crystal	symmetry	system	method	remark	volume [Å³ per atom]	observed
NiTiZrSi₃	Amm2, No. 38	-	PET-OMat-S (machine-learned potential)	-	15	-
ordered Ge₀.₅Si₀.₅O₂	Cmmm, No. 65	-2% isotropic strain within the (100) plane	PET-MAD-S 1.6+D3(BJ) (machine-learned potential)	-	8	-
GeBiTe₂	P2/m, No. 10	P2/m-ordered, unlike-pair fraction 67%	GGA-PBEsol	-	29	-
GeSiN₂O	P2₁, No. 4	-	PET-OMat-S (machine-learned potential)	-	13	-
Pt4Se7Te	Cm	-1.6% biaxial strain in the (001) plane	rev-vdW-DF2	-	21	-
SnSi3	Cmcm	-	GFN1-xTB (tight binding)	-	24	-
PdPtGeSi	Pm, No. 6	+2.4% strain applied along the [100] axis	r²SCAN	-	16	-
In₃As₂Sb	P1, No. 1	+0.75% isotropic strain within the (010) plane	GGA-PBEsol	doubtful: it relaxed to a cell whose proportions differ from the given one's by over 8%	31	-
ZnGeVO₄	Pnma, No. 62	-	PBE+U	-	12	-
TiNiLa₂O₆	P4/mmm, No. 123	-	CHGNet 0.3.0 (machine-learned potential)	-	12	-
CdGeN₂	P3m1, No. 156	+1% isotropic strain within the (10-10) plane	MACE-MPA-0 (machine-learned potential)	-	14	-
InBiSTe₂	R3m, No. 160	-	r2SCAN+D3(BJ)	-	30	-
ordered Sn₀.₅Ge₀.₅O₂	P2₁/c, No. 14	+0.8% isotropic strain within the (001) plane	PET-MAD-S 1.6 (machine-learned potential)	-	10	-
ordered PdSe₀.₅Te₀.₅	P-6m2, No. 187	-1% isotropic strain within the (11-20) plane	PET-OMAD-S (machine-learned potential)	-	19	-
Mg	Fm-3m, No. 225	-	GGA-PBEsol	-	23	Mg (P63/mmc): volume 23.79 Å³/atom (diffraction)
CuAu₂	P-3m1, No. 164	+0.75% isotropic strain within the (0001) plane	SevenNet-l3i5 (machine-learned potential)	-	16	-
Mg4GeSiO8	P3m1	+2.25% biaxial strain in the (10-10) plane	SevenNet-l3i5 (machine-learned potential)	-	11	-
NiCuPt	F-43m, No. 216	-	PET-OMat-S (machine-learned potential)	-	15	-
ordered Si₀.₅Ge₀.₅	R3, No. 146	-	GFN1-xTB (tight binding)	-	23	-
CaSc2NbO6	R32	-	PET-OMat-S (machine-learned potential)	-	13	-
ordered In₀.₅Ga₀.₅Te	I222, No. 23	-	vdW-DF-C09	-	30	-
GaAsP₂S₆	R3, No. 146	-	vdW-DF-cx	-	22	-
Rh₃Si₂	P-3m1, No. 164	-1.5% isotropic strain within the (10-10) plane	GGA-PBEsol	-	14	-
Pb₃GeO₄	Cm, No. 8	-	rVV10	-	18	-
high-temperature hexagonal CuCsCl₃	P6₃/mmc, No. 194	pressurized to 1 GPa	GGA-PBE	-	27	CuCsCl3 (P6122) at ambient pressure: volume 26.94 Å³/atom (diffraction)
ordered NiGe₀.₅Si₀.₅	Pmn2₁, No. 31	-2% isotropic strain within the (010) plane	PET-OMat-S (machine-learned potential)	-	13	-
W₂Nb₂ZrHf	Pmma, No. 51	-	LDA	-	18	-
Al₄In₃P₃As₄	R3m, No. 160	+0.8% isotropic strain within the (0001) plane	GGA-PBEsol	-	24	-
Ca2SnTiO6	P4/mmm	-	AM05	-	12	-
Ga4PAs2Sb	R3m	-	GFN1-xTB (tight binding)	-	25	-
Si2GeO6	C2	-1% biaxial strain in the (001) plane	CHGNet 0.3.0 (machine-learned potential)	-	14	-
K2PbSnI6	P4/mmm	-	GGA-PBE	-	51	-